First-principles data

According to PBEsol, OsRuAl4 [C2/m] has a unit-cell edge length a of 8.925 Å, a unit-cell edge length b of 3.141 Å and a lattice parameter c of 6.277 Å. Experiment gives CoCO3 (R-3c) a = 4.66, c = 14.979 Å (calcite structure, powder, 300 K, energy-dispersive XRD). At the PBE level, CoCO3 [R-3c] shows a unit-cell edge length a of 4.688 Å and a lattice parameter c of 15.02 Å. At the PBE level, Cu substituting for Pt (next to 4 Mn, 6 Ni and 2 Pt) in MnFePtNi5 [Pmm2] (1 in 4) shows a unit-cell edge length a of 3.625 Å, a unit-cell edge length b of 7.229 Å, a lattice parameter c of 7.227 Å, an average of the 12 shortest interatomic distances from the doping site of 2.605 Å and a relative variation of the volume per atom of -1.057 %. At the PBE level, S substituting for N (next to 6 Al) in ScAl3N4 [Pm-3m] (1 in 16) shows a unit-cell edge length a of 4.285 Å, an average of the 6 shortest interatomic distances from the doping site of 2.332 Å and a relative variation of the volume per atom of 4.800 %. In the lab, Ag1 Cu1 S1 (stromeyerite, Cmcm) shows a density of 6.26 g/cm³. At the PBEsol level, Ag1 Cu1 S1 [No. 62] shows a unit-cell edge length a of 7.896 Å, a unit-cell edge length b of 3.951 Å, a lattice parameter c of 6.533 Å, a ρ$_{calc}$ of 6.631 g cm⁻³, an average distance from each atom to its closest neighbor of 2.307 Å and a minimum interatomic distance of 2.228 Å. At the PBEsol level, AuCuSn8 [C222] shows a unit-cell edge length a of 6.437 Å, a unit-cell edge length b of 11.61 Å, a lattice parameter c of 6.452 Å, a ρ$_{calc}$ of 8.337 g cm⁻³, an average distance from each atom to its closest neighbor of 2.772 Å and a minimum interatomic distance of 2.757 Å. At the PBEsol level, Cd1 F4 Sr1 [No. 166] shows a unit-cell edge length a of 3.949 Å and a lattice parameter c of 19.21 Å. At the PBE level, Pb substituting for Ag (next to 6 Ag and 6 Al) in Ag5Cu2Al5 [P3m1] (20% Pb) shows a unit-cell edge length a of 2.983 Å, a lattice parameter c of 27.70 Å, an average of the 12 shortest interatomic distances from the doping site of 3.396 Å and a relative variation of the volume per atom of 9.696 %. At the r2SCAN level, TaNbC2 [P4/mmm] shows a unit-cell edge length a of 3.163 Å and a lattice parameter c of 4.474 Å. According to PBE+D3(BJ), the point defect $\mathrm{Zn_{Cd}}$ in Cd1 Cl2 [No. 12] (1 out of 12) has a unit-cell edge length a of 6.637 Å, a unit-cell edge length b of 3.832 Å, a lattice parameter c of 6.234 Å, an average of the 6 shortest interatomic distances from the doping site of 2.500 Å and a relative variation of the volume per atom of -1.234 %. According to rev-vdW-DF2, the point defect $\mathrm{Sn_{Sb}}$ (site 4 of 4) in Ge2 Sb4 Se3 Te5 [No. 6] (1 out of 8) has a unit-cell edge length a of 7.231 Å, a unit-cell edge length b of 4.156 Å, a lattice parameter c of 13.75 Å, an average of the 6 shortest interatomic distances from the doping site of 3.030 Å and a relative variation of the volume per atom of -0.690 %. According to PBEsol, a (010) film of TiSi (about 12 Å thick) has a unit-cell edge length a of 3.631 Å, a unit-cell edge length b of 3.786 Å, an average distance from each atom to its closest neighbor of 2.624 Å and a separation of the outermost nuclei along the surface normal of 10.42 Å. According to r2SCAN, Ga substituting for Si (next to 4 Co, 2 Ni and 2 Si) in CoNiSi2 [Pmc21] (1 in 16) has a unit-cell edge length a of 3.125 Å, a unit-cell edge length b of 5.794 Å, a lattice parameter c of 5.191 Å, an average of the 8 shortest interatomic distances from the doping site of 2.471 Å and a relative variation of the volume per atom of 0.559 %. At the PBE+D3(BJ) level, the point defect $\mathrm{Cl_{Te}}$ (site 3 of 4) in orthorhombic WTe$_2$ (1 out of 16) shows a unit-cell edge length a of 3.464 Å, a unit-cell edge length b of 6.238 Å, a lattice parameter c of 13.78 Å, an average of the 3 shortest interatomic distances from the doping site of 2.475 Å and a relative variation of the volume per atom of -0.073 %. At the PBE+D3(BJ) level, S4 Sn1 Zr1 [No. 10] shows a unit-cell edge length a of 5.747 Å, a unit-cell edge length b of 3.637 Å and a lattice parameter c of 6.388 Å. According to rVV10, Bi substituting for Se (site 3 of 3) in Pd2Se3S [P21] (16.7% Bi) has a unit-cell edge length a of 6.151 Å, a unit-cell edge length b of 6.048 Å, a lattice parameter c of 7.042 Å, an average of the 3 shortest interatomic distances from the doping site of 2.712 Å and a relative variation of the volume per atom of -0.359 %.